Crystal & Space group & System & Theory & Remark & Result & experiment \\
\hline
Pt2CuPb & Fm-3m & - & PET-MAD-S 1.6 (machine-learned potential) & - & lowest optical phonon at the zone centre (negative if imaginary) 58.06 cm⁻¹ & - \\
TaVN$_{2}$ & P4/mmm & - & r²SCAN & - & density of states within about 0.2 eV of the Fermi level 0.695 states/eV per atom; mean Fermi velocity 4.903 10⁵ m/s & - \\
ZrGeO4 & Cmmm & - & PBEsol & - & density 5.663 g/cm³; mean distance to the nearest neighbour 1.942 Å; lattice constant a 6.538 Å; lattice constant b 6.679 Å; lattice constant c 3.060 Å; mean distance from the Ge site to its 6 nearest neighbours 1.937 Å & - \\
Mg$_{2}$Cu$_{3}$Zn & R$\bar{3}$m & - & PBEsol & - & density of states within about 0.2 eV of the Fermi level 0.401 states/eV per atom & - \\
NaO & Immm & -2.4% (010) biaxial strain & r2SCAN+D3(BJ) & - & volume 12.4 Å³ per atom & unstrained NaO (P-62m): volume 12.40 Å³/atom (diffraction) \\
ordered InTe$_{0.5}$Se$_{0.5}$ & P4/mmm & pressurized to 1.5 GPa & TPSS & doubtful: the k-mesh, or the interpolation on it, may be too coarse & density of states within about 0.2 eV of the Fermi level 0.510 states/eV per atom; mean Fermi velocity 6.557 10⁵ m/s & - \\
Li$_{4}$CaB$_{2}$O$_{6}$ & Pnnm & -1.5% (100) biaxial strain & HSE06@PBE & - & theoretical smallest direct gap 6.577 eV & - \\
MgTe & Fm$\bar{3}$m & +1.5% (001) biaxial strain & PET-OMAD-S+D3(BJ) (machine-learned potential) & - & energy relative to the unstrained cell 4.115 meV/atom; mean in-plane stress, positive in tension 1.710 GPa & - \\
Ag$_{4}$Pd & Ccce & using the Ag$_{4}$In cell parameters & PBE & - & density of states within about 0.2 eV of the Fermi level 0.310 states/eV per atom & - \\
Al5P3As2 & Imm2 & - & PBE & doubtful: it includes the strain energy of another functional's geometry & energy of formation -0.57 eV per atom & - \\
SnGeSiN$_{4}$ & I2$_{1}$2$_{1}$2$_{1}$ & - & PET-OMAD-S (machine-learned potential) & without LO-TO splitting & top optical phonon 866 cm⁻¹ & - \\
Ga$_{3}$V$_{3}$N$_{8}$ & P$\bar{6}$ & -1.5% axial strain in the [0001] direction & AM05 & doubtful & density of states within about 0.4 eV of the Fermi level 0.153 states/eV per atom & - \\